Simulation summary

AM05 run on cubic perovskite NbKO3, +3% uniaxial strain parallel to [001] finished: cell volume per atom = 13.3 Å³/atom; vs measured: unstrained NbKO3 (P4mm): volume = 12.98 Å³/atom (diffraction)
DFT (PBEsol) run on InBaSiF (P4/nmm) finished: cell volume per atom = 23.0 Å³/atom
hybrid DFT (HSE06) run on Al3In2As4P (I-4m2) finished: cell volume per atom = 24.4 Å³/atom
HSE06+D3 run on C3H3BrN2O3 (P2_1/m), (100) biaxial strain, ε = +1% finished: cell volume per atom = 12.4 Å³/atom
SevenNet-0 (machine-learned potential) run on NbRb2Br2I4 (C2/m), +1% uniaxial strain parallel to [100] finished: cell volume per atom = 42.4 Å³/atom
Stillinger-Weber (force field) run on Zn2SSe (R3m) finished: cell volume per atom = 21.4 Å³/atom
rVV10 run on C2N4O4S3 (C2/c) finished: cell volume per atom = 14.8 Å³/atom; vs measured: volume = 15.61 Å³/atom (293 K, diffraction)
MACE-MPA-0 (machine-learned potential) run on Sn3Se4 (Pbam) (remark: doubtful: it relaxed to a cell whose proportions differ from the given one's by over 8%) finished: cell volume per atom = 30.7 Å³/atom
SevenNet-0 (machine-learned potential) run on monoclinic Y2O3, at 10 gigapascals finished: cell volume per atom = 13.2 Å³/atom; vs measured: Y2O3 (Ia-3) at ambient pressure: volume = 15.07 Å³/atom (298 K, diffraction)
DFT (r2SCAN) run on NbS (P-6m2), -0.75% uniaxial strain parallel to [1-100] finished: cell volume per atom = 15.6 Å³/atom; vs measured: unstrained NbS (P-6m2): volume = 15.55 Å³/atom (diffraction)
DFT (PBEsol) run on ZnNbVO6 (Cm), -2% uniaxial strain along [100] finished: cell volume per atom = 11.4 Å³/atom
DFT (PBEsol) run on Sn4AuPt2 (R-3m), (0001) biaxial strain, ε = +3% finished: cell volume per atom = 22.6 Å³/atom
DFT (r2SCAN) run on β-NaFeO2-type MgSiN2, +0.8% uniaxial strain parallel to [001] finished: cell volume per atom = 10.6 Å³/atom
DFT (PBEsol) run on γ-PbCsI3 (Pnma), (001) biaxial strain, ε = -0.75% finished: cell volume per atom = 43.1 Å³/atom; vs measured: unstrained PbCsI3 (Pnma): volume = 44.39 Å³/atom (293 K, diffraction)
hybrid DFT (HSE06) run on HgPdCs2Br6 (I4/mmm) finished: cell volume per atom = 36.7 Å³/atom
PBEsol+SOC run on MgTaRu2 (P4/mmm) finished: cell volume per atom = 15.1 Å³/atom
MEAM (force field) run on Ni7Co2Mn3 (Pmmm), at 8 gigapascals finished: cell volume per atom = 10.8 Å³/atom
DFT (PBEsol) run on AlFe4VSi2 (R3m), -1.6% uniaxial strain parallel to [0001] finished: cell volume per atom = 10.6 Å³/atom
hybrid DFT (HSE06) run on Pb3Sn3S2Te4 (Pm), +1% uniaxial strain parallel to [100] finished: cell volume per atom = 31.3 Å³/atom
hybrid DFT (HSE06) run on AlAuPt2 (P4/mmm) finished: cell volume per atom = 15.3 Å³/atom
DFT (r2SCAN) run on WBa3O6 (Fm-3m) finished: cell volume per atom = 17.4 Å³/atom
PET-MAD-S 1.6+D3(BJ) (machine-learned potential) run on InCuBr4 (C2/m) finished: cell volume per atom = 26.4 Å³/atom
DFT (r2SCAN) run on Be4MgSSe4 (R3m), (10-10) biaxial strain, ε = +3% finished: cell volume per atom = 19.1 Å³/atom
SevenNet-0 (machine-learned potential) run on InNi12Si3 (P4/mmm) finished: cell volume per atom = 11.3 Å³/atom
rVV10 run on Zr3HfSe12 (Cm), -3% uniaxial strain parallel to [010] finished: cell volume per atom = 24.1 Å³/atom
DFT (r2SCAN) run on Al5Zn (Pmma) finished: cell volume per atom = 15.8 Å³/atom
DFT (r2SCAN) run on h-RuZrAs finished: cell volume per atom = 16.4 Å³/atom
MACE-MPA-0 (machine-learned potential) run on Zn2CdMgO4 (Pmm2) finished: cell volume per atom = 13.3 Å³/atom
WC run on CdSrRb2Sb2 (P-4m2) finished: cell volume per atom = 37.3 Å³/atom
DFT (r2SCAN) run on C14 Laves phase Cr2Ti finished: cell volume per atom = 13.2 Å³/atom; vs measured: volume = 14.05 Å³/atom (diffraction)
DFT (LDA) run on B1 YN, (110) biaxial strain, ε = -0.8% finished: cell volume per atom = 13.9 Å³/atom; vs measured: unstrained YN (Fm-3m): volume = 14.50 Å³/atom (diffraction)
DFT (r2SCAN) run on ZnCu2SiS4 (Pmn2_1), +1.5% uniaxial strain parallel to [010] finished: cell volume per atom = 18.0 Å³/atom; vs measured: unstrained ZnCu2SiS4 (Pmn21): volume = 18.26 Å³/atom (296 K, diffraction)